Crystal, Symmetry, Functional, Result, experiment
calcite-type FeBO3, R-3c, "r²SCAN+U, quasi-harmonic to first order", "r2SCAN+U mean linear CTE at 300 K 6.3 ×10⁻⁶ K⁻¹; linear expansion coefficient α averaged over 300–1000 K using r2SCAN with a Hubbard U correction 7.8 ×10⁻⁶ K⁻¹; Grüneisen γ (r²SCAN+U, 300 K) 1.21; r2SCAN+U thermal pressure coefficient at 300 K 3.46 MPa/K; αa(300 K) from r2SCAN+U 3.2 ×10⁻⁶ K⁻¹; αb at 300 K from r2SCAN+U 3.2 ×10⁻⁶ K⁻¹", "linear thermal expansion coefficient = 8 10⁻⁶/K (powder, 295 to 903 K, high-temperature X-ray diffraction)"
Mn2PbO6, P-31m, "r²SCAN+U, quasi-harmonic to first order", "r2SCAN+U mean linear CTE at 300 K 6.1 ×10⁻⁶ K⁻¹; linear expansion coefficient α averaged over 300–1000 K using r2SCAN with a Hubbard U correction 7.8 ×10⁻⁶ K⁻¹; Grüneisen γ (r²SCAN+U, 300 K) 1.16; r2SCAN+U thermal pressure coefficient at 300 K 3.23 MPa/K", -
Mn3NiY4O12, P-1, "r²SCAN+U, quasi-harmonic to first order", "r2SCAN+U mean linear CTE at 300 K 8.0 ×10⁻⁶ K⁻¹; linear expansion coefficient α averaged over 300–1000 K using r2SCAN with a Hubbard U correction 9.27 ×10⁻⁶ K⁻¹; Grüneisen γ (r²SCAN+U, 300 K) 1.47; r2SCAN+U thermal pressure coefficient at 300 K 4.27 MPa/K", -
CuNi3O4, Cmmm, "r²SCAN+U, quasi-harmonic to first order", "r2SCAN+U mean linear CTE at 300 K 10.2 ×10⁻⁶ K⁻¹; linear expansion coefficient α averaged over 300–1000 K using r2SCAN with a Hubbard U correction 11.7 ×10⁻⁶ K⁻¹; Grüneisen γ (r²SCAN+U, 300 K) 1.57; r2SCAN+U thermal pressure coefficient at 300 K 5.71 MPa/K", -